Computed values

1. Ba-Ti-Bi compound BaTiBi₂ (#63): DFT (LDA) computed band gap 0.0 eV
2. Ca-Y compound Ca₃Y (#65), 4 GPa: TPSS computed band gap 0.0 eV
3. α-KrF₂, 1.5 GPa: DFT (LDA) computed band gap 3.1 eV
4. Ba-Mg-Ag-Ga compound BaMgAgGa (#160): hybrid DFT (HSE06) computed band gap 0.0 eV
5. Ag-Ni-Cu compound AgNi₃Cu₂ (#164), lattice fixed to that of CoNi₃Cu₂: DFT (r2SCAN) computed band gap 0.0 eV
6. BaCoC2O6 (R-3m), spins ferromagnetic: DFT (r2SCAN) (remark: doubtful: the cells may be in different spin or electronic states, so their differences needn't come from the stated change) computed band gap 0.0 eV
7. La₈Pt₂Se₂TeS₃ (#12), -2.25% biaxial (100) strain at constant perpendicular cell length: HISS computed band gap 0.0 eV
8. TaTi₃Se₆Te₂ (#187): HSE06+D3(BJ) computed band gap 0.0 eV
9. MgPt2Al (P4/mmm), +1% uniaxial strain along [001], other dimensions held: MS0 computed band gap 0.0 eV
10. silver indium telluride (AgInTe₂) (#33): GW (G0W0 from HSE06) computed band gap 1.0 eV [measured: AgInTe2 (chalcopyrite, I-42d): band gap 0.95 eV]
11. cadmium bromide (CdBr₂) (#122): hybrid DFT (HSE06) computed band gap 3.9 eV [measured: CdBr2 (R-3m): optical gap 4.96 eV (lowest exciton absorption band)]
12. lead cadmium sulfide (Pb₃Cd₂S₅) (#166): hybrid DFT (HSE06) computed band gap 1.5 eV